Benchmark for Ba2LaBiO6 (C2/m)

Band gap
- calculated, GW (G0W0@r2SCAN): 3.72 eV
- calculated, DD-RSH-CAM: 4.68 eV
- calculated, r2SCAN+rVV10: 2.66 eV
- calculated, PBE: 1.88 eV
- calculated, SG4: 2.19 eV
- calculated, LDA: 2.08 eV
- calculated, HSE12: 4.20 eV
- calculated, PBEsol: 2.01 eV
- calculated, mBJ: 2.83 eV
- calculated, DD-r2SCANH with spin-orbit coupling: 4.26 eV
- calculated, SOGGA: 2.07 eV
- calculated, HSE06: 3.51 eV
- calculated, r²SCAN: 2.62 eV
- calculated, WC: 2.20 eV
- expt.: 1.6 eV (optical absorption)
- expt.: 1.77 eV (optical gap, monoclinic double perovskite, powder, diffuse reflectance)